Simulation summary

Au3TaSe4 (P-42m)
functional: PET-OMat-S (machine-learned potential)
energy relative to the P-43m order: 143.7 meV/atom

CrAs₂ (Pnnm), udud magnetic order
functional: TM
net moment: 0.00 μB/atom

Sc₄TaP₅ (Immm)
functional: DFT (r2SCAN)
volume: 18.0 Å³/atom

Mg₇NiO₈ (P4/mmm)
functional: SevenNet-l3i5 (machine-learned potential)
elastic constant C44: 111.2 GPa
Poisson's ratio (Hill average): 0.239
longitudinal speed of sound in a polycrystal: 8.601 km/s
transverse speed of sound in a polycrystal: 5.037 km/s
elastic Debye temperature: 782.6 K

GaSe (I4/mmm)
functional: r2SCAN-L
volume: 20.6 Å³/atom
expt.: GaSe (P63/mmc): volume 24.13 Å³/atom (diffraction)

Li₂SnGeS₄ (Cm)
functional: SCAN+rVV10
mean electron mass: 0.49 m_e

TaWN2 (P-6m2), -2.4% biaxial strain in the (0001) plane
functional: PET-OMat-S (machine-learned potential)
volume: 10.4 Å³/atom

La₂Ru₃CoZn₄ (P4̄m2)
functional: PBEsol+SOC
remark: doubtful
net moment: 0.10 μB/atom